Calculated properties

DFT-PBEsol gives monoclinic GdTaO4 (gadolinium orthotantalate) (space group P2/c, no. 13) (+2% biaxial strain in the (001) plane) a maximum first-shell bond length around gadolinium of 2.608 Å and a lattice strain perpendicular to the (001) planes of -1.398 %. PET-OMAD-S (machine-learned potential) gives rhombohedral AuIn2Cu2Sb (space group R-3m, no. 166) an atomic volume of 19.6 A^3/atom. MACE-MPA-0 (machine-learned potential) gives orthorhombic Ta2V3 (space group Fmmm, no. 69) a bulk modulus K of 196 GPa. SCAN+rVV10 predicts that RbIO3 (space group R3m) has an atomic volume of 17.8 A^3/atom. Experiment gives RbIO3 (Pm-3m) a volume of 18.47 Å³/atom (diffraction).